First-principles data

A sheet of SnSSe [P3m1] (4 layers) was studied in PBE0@PBE, where its theoretical E_gap equals 1.97 eV. In the lab, SnSSe (alloy, P-3m1) shows a band gap of 1.59 eV (nanostructure, diffuse reflectance).
Within GGA-PBE, alpha-lithium aluminate [R3̄m] is found to have a theoretical E_gap of 6.27 eV.
NaScAg₂AsP [P321] was studied in mBJ (remark: doubtful: the gap is so narrow that the bands may be crossed or inverted), where its theoretical E_gap equals 0.12 eV.
H₄MnO₂Br₂ [C2/m] was studied in HSEsol (remark: not the ground state), where its theoretical E_gap equals 4.35 eV.
Within GGA-PBEsol, Ge₂STe [Cm] is found to have a theoretical E_gap of 0.61 eV.
Within WC, Al4SbAs2P [P-42m] is found to have a theoretical E_gap of 0.57 eV.
Within r²SCAN, a (112̄0) slab of alumina (Al₂O₃) [R3m] (7.5 Å thin film) is found to have a theoretical E_gap of 4.00 eV. Experiment gives bulk Al2O3 (phase not stated) a band gap of 8.8 eV (approximate).
Within r²SCAN, a (311) slab of alpha-germanium (8.7-Å-thick slab passivated with hydrogen) is found to have a theoretical E_gap of 1.36 eV.
Within PBEsol+D3(BJ), a (112̄0) slab of MgZn₃O₄ [P3m1] (4.9 Å thin film) is found to have a theoretical E_gap of 1.89 eV. Experiment gives Mg0.25Zn0.75O (alloy, wurtzite, P63mc) a band gap of 3.8 eV (film, 300 K, optical absorption).
A sheet of alpha-SnO [P4/nmm] (1 layer) was studied in DFT-LDA, where its theoretical E_gap equals 2.98 eV. Experiment gives SnO (P4/nmm) an optical gap of 4.2 eV (nanostructure, 1 layer, electron energy-loss onset).
Al2NP [P3m1] was studied in HSEsol, where its theoretical E_gap equals 0.18 eV.
Within HSE06@PBE, HfSiC₂ [P3m1] is found to have a theoretical E_gap of 1.89 eV.
Within HSE06+D3(BJ), a (100) slab of Al₅P₃Sb₂ [I4̄m2] (8.1 Å thin film) is found to have a theoretical E_gap of 1.28 eV.
Within rSCAN, Al₂AsP [P4̄m2] is found to have a theoretical E_gap of 1.57 eV.
A (110)-oriented film of iron (Fe) (thickness: approx. 10 Å) was studied in WC, where its theoretical E_gap equals 0.00 eV.
Within HSE06@PBE, a (001) slab of scheelite-type yttrium arsenate [I4₁/a] (8.4 Å thin film) is found to have a theoretical E_gap of 5.79 eV.
Within DFT-LDA, Sc₂AlInN₄ [Pmm2] is found to have a theoretical E_gap of 1.15 eV.
A (100) slab of nickel monosilicide (NiSi) [Pmmn] (13.3 Å thin film) was studied in r²SCAN, where its theoretical E_gap equals 0.00 eV. In experiments on bulk NiSi (Pnma), the band gap is 0 eV (metallic, no gap).
Within PBE0@PBE, a nanosheet of gamma-gallium selenide [R3m] (2L) is found to have a theoretical E_gap of 2.86 eV. When GaSe (R3m) is measured, the band gap is 2.3 eV (film, doped, 3 layers, 77 K, Scanning tunnelling spectroscopy).
Within HSE06@PBE, SnSi7 [Cmm2] (remark: doubtful) is found to have a theoretical E_gap of 0.63 eV.
Within DFT-LDA, Cd₂InGa₃S₈ [C2] is found to have a theoretical E_gap of 0.94 eV.
A sheet of alpha-HgI2 [P42/nmc] (1 layer) was studied in r²SCAN+D3(BJ), where its theoretical E_gap equals 2.24 eV. In experiments on bulk HgI2 (tetragonal (red), P42/nmc), the band gap is 2.1 eV (single crystal).
carbon (C) [Fd3̄m] was studied in HSE, where its theoretical E_gap equals 5.33 eV. Experiment gives it a band gap of 5.45 eV (diamond, undoped).
InGa₂PAs₂ [Cm] was studied in HSE06@PBE, where its theoretical E_gap equals 1.18 eV.
Within HSE06@PBE, Li₂TaNbO₆ [Amm2] is found to have a theoretical E_gap of 5.35 eV.
Within WC, a (112̄0) slab of PbCdSeTe [R3m] (8.7 Å thin film) is found to have a theoretical E_gap of 1.59 eV.
NaCaLaI6 [P312] was studied in HSE06@PBE (remark: doubtful), where its theoretical E_gap equals 6.08 eV.
A (112̄0) slab of NaYbS₂ [R3̄m] (3.9 Å thin film) was studied in HSEsol (remark: 4f levels left out), where its theoretical E_gap equals 4.01 eV. Experimentally, bulk NaYbS2 (R-3m) has a band gap of 2.7 eV (optical absorption).
cadmium titanate (CdTiO₃) [R32] was studied in GW (G0W0@PBE), where its theoretical E_gap equals 3.25 eV. As measured, CdTiO3 (Pnma) has a band gap of 2.8 eV (powder, diffuse reflectance).
MoReS₂Se₂ [P2₁/m] was studied in DFT-LDA, where its theoretical E_gap equals 0.00 eV.
The (100) surface of Cs2SnBrCl5 [I4mm] (14.8 Å film) was studied in GGA-PBEsol, where its theoretical E_gap equals 2.34 eV.
Within DFT-LDA, Ga2Al2N2AsP [P2] is found to have a theoretical E_gap of 0.00 eV.